Simulation summary

Crystal, Symmetry, Method, Bulk elastic modulus [GPa], lab value
Pd₄Cu₃Sb, "Pmma, orthorhombic", r²SCAN+rVV10, 173, -
Hf₃SnO₈, "P1, triclinic", r²SCAN, 215, -
Zr₇O₁₁N₂, "P1, triclinic", r²SCAN, 205, -
C14 CeOs₂, -, r²SCAN, 218, -
VSn₂, "Fddd, orthorhombic", PBEsol, 108, -
Sr₂In₂O₅, "Pnma, orthorhombic", r²SCAN, 111, -
NaSr₁₇Cu₁₈P₁₈, "P-3m1, trigonal", r²SCAN, 72, -
Pt₅AgSi, "P4/mmm, tetragonal", r²SCAN, 218, -
Zn4BeS5, I-4m2, r²SCAN+rVV10, 85, -
NiOsSb₆, "C2/m, monoclinic", PBEsol, 97, -
ErNiIr, Imma, r²SCAN, 180, -
Pd₃Sb₂S₂, "C2/m, monoclinic", r²SCAN, 65, -
BaCa(CO3)2, P21/m, r²SCAN+rVV10, 67, "bulk modulus 57 GPa (barytocalcite, monoclinic, single crystal, 300 K, high-pressure single-crystal and powder XRD)"
Hf3Ti2Ge3, P63/mcm, PBEsol, 146, -
BaSr₂RhO₅, "Immm, orthorhombic", r²SCAN, 118, -
Fe₂Co₅Ge, "Pbam, orthorhombic", r²SCAN, 187, -
WC-type vanadium(III) nitride, -, PBEsol, 364, "VN (Fm-3m): bulk modulus 267.7 GPa (film, from elastic constants measured by line-focus acoustic microscopy)"
diantimony tritelluride, "P-3m1, trigonal", r²SCAN+rVV10, 30, "Sb2Te3 (R-3m): bulk modulus 30.2 GPa (powder, high-pressure X-ray diffraction)"
BaCuGa₂, "Cmcm, orthorhombic", r²SCAN+rVV10, 55, -
platinum digermanide, "Pnnm, orthorhombic", PBEsol, 132, -
U₂Al, "P6/mmm, hexagonal", r²SCAN, 73, -
Mn₂Fe₃Ga₃, "Cmmm, orthorhombic", r²SCAN, 134, -
TcRu3, P63/mmc, r²SCAN, 338, -
YCuIn, "P-62m, hexagonal", r²SCAN+rVV10, 86, -